Simulation summary

V3MoSi2 (Fmm2) (cell parameters taken from Ta3MoSi2) was studied in DFT (PBEsol), where its calculated Eg equals 0.0 eV. Within r2SCAN+D3(BJ), Cu2Zn4GeSi (P-6m2) (cell parameters taken from Rh2Zn4GeSi) is found to have a calculated Eg of 0.0 eV. Within vdW-DF-cx, SrCo3Ga2 (P6/mmm) is found to have a calculated Eg of 0.0 eV. NaBiHf2O6 (R3) was studied in hybrid DFT (HSE06), where its calculated Eg equals 4.6 eV. MgZrN2 (I4_1/amd) (biaxially strained by -3% in the (001) plane) was studied in MS-PBEl, where its calculated Eg equals 0.9 eV. Within DFT (r2SCAN), PbSn3Te2Se2 (Cmmm) is found to have a calculated Eg of 0.0 eV. Within DFT (r2SCAN), In4B3Sb3As4 (R3m) is found to have a calculated Eg of 0.0 eV. Sr2GaSi3 (Pmm2) was studied in hybrid DFT (HSE06), where its calculated Eg equals 0.0 eV. Within evGW0@r2SCAN, Rb2SnBrCl3I2 (Fmm2) is found to have a calculated Eg of 3.9 eV. Within hybrid DFT (HSE06), Sc2IrCu (Fm-3m) is found to have a calculated Eg of 0.0 eV. Within rVV10, Sc2TiSiC (P4/mmm) (cell parameters taken from Sc2TiGaC) is found to have a calculated Eg of 0.0 eV. Within DFT (r2SCAN), SnTiO3 (R-3m) (cell parameters taken from ZnTiO3) (remark: doubtful: a control may not isolate what it is meant to, or may not be quite as described) is found to have a calculated Eg of 0.5 eV. In experiments on unstrained SnTiO3 (R-3), the band gap is 1.82 eV (powder, diffuse reflectance). Sn2Ge5Si (P3m1) (uniaxial strain ε = -3% along [0001]) was studied in rSCAN, where its calculated Eg equals 0.0 eV. Sn6Si3Ge (R3m) (at 6 GPa) was studied in PBE0, where its calculated Eg equals 1.0 eV. Within DFT (LDA), KCd2AlSe4 (I-4) (pressurized to 2 GPa) is found to have a calculated Eg of 1.0 eV. Within DFT (r2SCAN), SiTe2 (I-42d) (+0.8% uniaxial strain along [001]) is found to have a calculated Eg of 1.4 eV. NaGaSe2 (I-42d) was studied in B1WC, where its calculated Eg equals 2.8 eV. Within r2SCAN+rVV10, Na2MnSnS4 (I-4) ((001) biaxial strain, ε∥ = +3%, ε⊥ = 0) (remark: doubtful: it relaxed to a cell whose proportions differ from the given one's by over 8%) is found to have a calculated Eg of 1.9 eV. In experiments on unstrained NaSn0.5Mn0.5S2 (alloy, trigonal, R-3m), the band gap is 0.7 eV. Within TM, Co2Si2Ge (P-3m1) is found to have a calculated Eg of 0.0 eV. ZrMoGe2Sb2 (P4mm) was studied in rSCAN, where its calculated Eg equals 0.0 eV. Within hybrid DFT (HSE06), Hf3SiO8 (I-42m) is found to have a calculated Eg of 6.3 eV. Ir2C (Pnnm) was studied in HISS, where its calculated Eg equals 0.0 eV. TlAlCl2F4 (C2/m) (on the lattice of TlGaCl2F4) was studied in hybrid DFT (HSE06), where its calculated Eg equals 3.0 eV. Within DFT (PBEsol), Hg4STe2Se (Cm) is found to have a calculated Eg of 0.0 eV.